DFT results

indium gallium oxide (InGaO₃) (Cmc2₁) by LDA → V/N 11.9 Å³ per atom [expt.: InGaO3 (P63/mmc): volume = 11.42 Å³/atom (diffraction)]
titanium nitride (TiN) (P6₃/mmc) by HSE12 → near-Fermi-level density of states (DOS, window half-width ≈ 0.4 eV) 0.197 states/eV per atom
tantalum nitride (Ta₄N₃) (I4/mmm) by HSE06 → V/N 11.7 Å³ per atom
HfSn4S6Se4 (P3m1), -1.5% biaxial strain in the (0001) plane by PET-OMat-S+D3(BJ) (machine-learned potential) → strain energy 4.876 meV/atom, half-trace of the in-plane stress tensor (compression negative) -2.230 GPa
K-Rb-Li-Bi compound K₃RbLi₂Bi₂ (Pm) by HSE06 → V/N 38.6 Å³ per atom
Pb6S5 (C2/m), -1% biaxial strain in the (001) plane by WC → near-Fermi-level density of states (DOS, window half-width ≈ 0.4 eV) 0.194 states/eV per atom
chalcopyrite BeSiN₂, (100) in-plane biaxial strain of +0.75% by PBEsol → strain energy 1.092 meV/atom, half-trace of the in-plane stress tensor (compression negative) 3.019 GPa
CdZnSeTe (P3m1) by PBEsol (remark: without LO-TO splitting) → highest optical phonon frequency at Γ 219 cm⁻¹
Au-Zn compound Au₃Zn (P4/mmm) by SOGGA11 → (ρλ)_ab 8.617 10⁻¹⁶ Ω m², c-axis resistivity scaling figure of merit (ρ0λ) 9.860 10⁻¹⁶ Ω m²
Sn4S7Se (Cm) by rVV10 → formation energy from the elements -0.47 eV/atom
calcium magnesium telluride (CaMg₃Te₄) (P-43m) by HSE06 → calculated bandgap 3.18 eV
SrZn₂GeSi (I4mm) by PBEsol → formation energy from the elements -0.37 eV/atom
Ta-Ru-Fe compound TaRuFe₄ (F-43m) by PBEsol → near-Fermi-level density of states (DOS, window half-width ≈ 0.2 eV) 1.274 states/eV per atom, DOS spin polarization near EF -3.98 %, maximum local spin moment 1.479 μ_B
molybdenum nitride (Mo₂N) (R-3m) by PBEsol → near-Fermi-level density of states (DOS, window half-width ≈ 0.2 eV) 0.563 states/eV per atom, ⟨vF⟩ 4.146 10⁵ m/s
Ru-Ir compound RuIr₅ (Cmmm), (001) in-plane biaxial strain of +1% by r2SCAN → maximum distance from Ru to its first-shell neighbors 2.717 angstrom, lattice strain perpendicular to the (001) planes -0.782 %
Ti-Pd compound TiPd (P4/nmm) by HSE06 → near-Fermi-level density of states (DOS, window half-width ≈ 0.2 eV) 0.550 states/eV per atom